Calculated properties

Calculations on Ga2ScN3 (P3m1, #156) with DFT (LDA) yield an isotropic shear modulus μ (Hill approximation) of 73.53 GPa, a Young's modulus (Voigt–Reuss–Hill average) of 194.2 GPa, an elastic stiffness coefficient c11 of 302.1 GPa, an elastic stiffness coefficient c12 of 123.1 GPa and an elastic stiffness coefficient c13 of 116.3 GPa.
When InSb (F-43m) is measured, the shear modulus is 23 GPa (isotropic average). When InSb (zincblende, F-43m) is measured, the Young's modulus is 61.9 GPa (isotropic polycrystal average). Calculations on wurtzite indium monoantimonide with DFT (r2SCAN) yield an isotropic shear modulus μ (Hill approximation) of 22.08 GPa, a Young's modulus (Voigt–Reuss–Hill average) of 56.63 GPa, an elastic stiffness coefficient c11 of 75.15 GPa, an elastic stiffness coefficient c12 of 30.79 GPa, an elastic stiffness coefficient c13 of 22.43 GPa and an elastic stiffness coefficient c33 of 89.36 GPa.
With vdW-DF-cx, we obtain for GaS (R-3m) an isotropic shear modulus μ (Hill approximation) of 22.21 GPa, a Young's modulus (Voigt–Reuss–Hill average) of 54.73 GPa, an elastic stiffness coefficient c11 of 103.0 GPa, an elastic stiffness coefficient c12 of 28.17 GPa and an elastic stiffness coefficient c13 of 10.59 GPa.
Calculations on ZrAl2PbO6 (P4/mmm, #123) with SevenNet-0+D3(BJ) (machine-learned potential) yield an isotropic shear modulus μ (Hill approximation) of 104.2 GPa, a Young's modulus (Voigt–Reuss–Hill average) of 268.2 GPa, an elastic stiffness coefficient c11 of 332.2 GPa, an elastic stiffness coefficient c12 of 170.0 GPa, an elastic stiffness coefficient c13 of 136.3 GPa and an elastic stiffness coefficient c33 of 337.6 GPa.
Calculations on ordered Ga0.5Al0.125In0.375As (R3m, #160) with MACE-MPA-0 (machine-learned potential) yield an isotropic shear modulus μ (Hill approximation) of 24.65 GPa, a Young's modulus (Voigt–Reuss–Hill average) of 64.57 GPa, an elastic stiffness coefficient c11 of 96.90 GPa, an elastic stiffness coefficient c12 of 39.17 GPa, an elastic stiffness coefficient c13 of 31.75 GPa and an elastic stiffness coefficient c33 of 110.6 GPa.
Calculations on YAl2N3 (P-3m1) with DFT (PBE) yield an isotropic shear modulus μ (Hill approximation) of 118.5 GPa, a Young's modulus (Voigt–Reuss–Hill average) of 297.1 GPa, an elastic stiffness coefficient c11 of 374.8 GPa, an elastic stiffness coefficient c12 of 130.7 GPa and an elastic stiffness coefficient c13 of 80.07 GPa.
Calculations on ordered Si0.5Ge0.5 (P6_3/mmc, #194) with GFN1-xTB (tight binding) yield an isotropic shear modulus μ (Hill approximation) of 37.57 GPa, a Young's modulus (Voigt–Reuss–Hill average) of 96.81 GPa, an elastic stiffness coefficient c11 of 132.9 GPa, an elastic stiffness coefficient c12 of 52.99 GPa, an elastic stiffness coefficient c13 of 43.43 GPa and an elastic stiffness coefficient c33 of 140.9 GPa.
Calculations on Zr2HfO6 (C2, #5) with PET-OMat-S (machine-learned potential) yield an isotropic shear modulus μ (Hill approximation) of 9.62 GPa, a Young's modulus (Voigt–Reuss–Hill average) of 26.04 GPa, a ν (Hill average) of 0.354, a polycrystalline longitudinal elastic wave velocity v_l of 3.572 km/s, an isotropic aggregate V_S of 1.700 km/s and a Θ_D (elastic) of 193.8 K.
Calculations on BaSeS (Cc, #9) with DFT (LDA) yield an isotropic shear modulus μ (Hill approximation) of 12.98 GPa and a Young's modulus (Voigt–Reuss–Hill average) of 35.31 GPa.
Calculations on Sn8AuAg (C222, #21) with PET-OMat-S (machine-learned potential) yield an isotropic shear modulus μ (Hill approximation) of 7.84 GPa and a Young's modulus (Voigt–Reuss–Hill average) of 22.32 GPa.
With AM05, we obtain for ZnBe3O3S (Pm, #6) (remark: doubtful) an isotropic shear modulus μ (Hill approximation) of 66.67 GPa and a Young's modulus (Voigt–Reuss–Hill average) of 171.9 GPa.
With rigid-ion Morse (force field), we obtain for Ba3Sn2O7 (I4/mmm) an isotropic shear modulus μ (Hill approximation) of 58.53 GPa, a Young's modulus (Voigt–Reuss–Hill average) of 150.6 GPa, an elastic stiffness coefficient c11 of 216.0 GPa, an elastic stiffness coefficient c12 of 73.07 GPa, an elastic stiffness coefficient c13 of 68.53 GPa and an elastic stiffness coefficient c33 of 204.6 GPa.
Calculations on ordered HgS0.8Se0.2 (R3m, #160) with PET-MAD-S 1.6 (machine-learned potential) yield an isotropic shear modulus μ (Hill approximation) of 12.45 GPa, a Young's modulus (Voigt–Reuss–Hill average) of 34.60 GPa, an elastic stiffness coefficient c11 of 70.07 GPa, an elastic stiffness coefficient c12 of 46.81 GPa, an elastic stiffness coefficient c13 of 38.66 GPa and an elastic stiffness coefficient c33 of 80.08 GPa.
With PET-OMat-S+D3(BJ) (machine-learned potential), we obtain for SnPt2S6 (P-3m1) an isotropic shear modulus μ (Hill approximation) of 34.12 GPa, a Young's modulus (Voigt–Reuss–Hill average) of 83.26 GPa, an elastic stiffness coefficient c11 of 176.4 GPa, an elastic stiffness coefficient c12 of 51.03 GPa, an elastic stiffness coefficient c13 of 25.49 GPa and an elastic stiffness coefficient c33 of 34.33 GPa.
In the lab, CuTi (amorphous) shows a Young's modulus of 98.6 GPa (metallic glass) and a Poisson's ratio of 0.36 (293 K). Calculations on B2 CuTi with EAM (force field) yield an isotropic shear modulus μ (Hill approximation) of 35.31 GPa, a Young's modulus (Voigt–Reuss–Hill average) of 96.08 GPa, an elastic stiffness coefficient c11 of 125.3 GPa, an elastic stiffness coefficient c12 of 109.7 GPa, an elastic stiffness coefficient c44 of 84.07 GPa and a ν (Hill average) of 0.361.
With DFT (PBE), we obtain for hexagonal lanthanum(III) oxide (P-3m1, #164) an isotropic shear modulus μ (Hill approximation) of 36.78 GPa, a Young's modulus (Voigt–Reuss–Hill average) of 99.66 GPa, an elastic stiffness coefficient c11 of 197.4 GPa, an elastic stiffness coefficient c12 of 118.5 GPa and an elastic stiffness coefficient c13 of 77.97 GPa.
Calculations on TaLaSn2O6 (C2/m, #12) with SevenNet-l3i5+D3(BJ) (machine-learned potential) yield an isotropic shear modulus μ (Hill approximation) of 42.44 GPa, a Young's modulus (Voigt–Reuss–Hill average) of 110.2 GPa, a ν (Hill average) of 0.299, a polycrystalline longitudinal elastic wave velocity v_l of 4.608 km/s, an isotropic aggregate V_S of 2.468 km/s and a Θ_D (elastic) of 328.6 K.
Calculations on NiCo2Rh (P4/mmm, #123) with PET-OMat-S (machine-learned potential) yield an isotropic shear modulus μ (Hill approximation) of 98.41 GPa, a Young's modulus (Voigt–Reuss–Hill average) of 233.1 GPa, an elastic stiffness coefficient c11 of 294.4 GPa, an elastic stiffness coefficient c12 of 12.83 GPa, an elastic stiffness coefficient c13 of 80.95 GPa and an elastic stiffness coefficient c33 of 177.0 GPa.
With PET-OMat-S (machine-learned potential), we obtain for Hf2Nb2CN3 (Pm) an isotropic shear modulus μ (Hill approximation) of 146.8 GPa, a Young's modulus (Voigt–Reuss–Hill average) of 369.5 GPa, a ν (Hill average) of 0.258, a polycrystalline longitudinal elastic wave velocity v_l of 6.484 km/s, an isotropic aggregate V_S of 3.703 km/s and a Θ_D (elastic) of 541.7 K.
Calculations on TiNbRh4 (F-43m) with MACE-MPA-0 (machine-learned potential) yield an isotropic shear modulus μ (Hill approximation) of 78.53 GPa, a Young's modulus (Voigt–Reuss–Hill average) of 209.8 GPa, an elastic stiffness coefficient c11 of 284.6 GPa, an elastic stiffness coefficient c12 of 177.0 GPa and an elastic stiffness coefficient c44 of 101.2 GPa.
Calculations on Mo2W2TaC5 (P3m1, #156) (P3m1 configuration, 7% heteroatomic pairs) with PET-MAD-S 1.6 (machine-learned potential) yield an isotropic shear modulus μ (Hill approximation) of 198.6 GPa, a Young's modulus (Voigt–Reuss–Hill average) of 485.8 GPa, an elastic stiffness coefficient c11 of 556.5 GPa, an elastic stiffness coefficient c12 of 152.5 GPa, an elastic stiffness coefficient c13 of 136.2 GPa and an elastic stiffness coefficient c33 of 671.7 GPa.
Calculations on lithium lead triiodide (Pm-3m, #221) with PET-OMAD-S (machine-learned potential) yield an isotropic shear modulus μ (Hill approximation) of 5.30 GPa, a Young's modulus (Voigt–Reuss–Hill average) of 14.42 GPa, an elastic stiffness coefficient c11 of 43.94 GPa, an elastic stiffness coefficient c12 of 3.84 GPa, an elastic stiffness coefficient c44 of 1.17 GPa and a ν (Hill average) of 0.360.
In experiments on In (I4/mmm), the shear modulus is 3.8 GPa (tetragonal), the Young's modulus is 10.5 GPa (tetragonal), the C11 is 44.4 GPa (tetragonal, single crystal, 300 K, adiabatic), the C12 is 40.06 GPa (tetragonal, single crystal, 300 K, adiabatic), the C13 is 40.5 GPa (single crystal, 293 K) and the C33 is 44.3 GPa (tetragonal, single crystal, 300 K, adiabatic). With MACE-MPA-0 (machine-learned potential), we obtain for bct indium metal (remark: doubtful) an isotropic shear modulus μ (Hill approximation) of 3.20 GPa, a Young's modulus (Voigt–Reuss–Hill average) of 9.27 GPa, an elastic stiffness coefficient c11 of 35.88 GPa, an elastic stiffness coefficient c12 of 23.69 GPa, an elastic stiffness coefficient c13 of 28.16 GPa and an elastic stiffness coefficient c33 of 31.10 GPa.
Experimentally, CdSe (F-43m) has a Young's modulus of 53 GPa (film, on GaSb (211)B substrate, nanoindentation). Experimentally, CdSe (P63mc) has a shear modulus of 15.29 GPa (polycrystal, 295 K, from pulse-echo speeds of sound). With PBE+D3, we obtain for sphalerite-type cadmium(II) selenide an isotropic shear modulus μ (Hill approximation) of 14.08 GPa, a Young's modulus (Voigt–Reuss–Hill average) of 38.65 GPa, an elastic stiffness coefficient c11 of 61.01 GPa, an elastic stiffness coefficient c12 of 45.61 GPa and an elastic stiffness coefficient c44 of 21.06 GPa.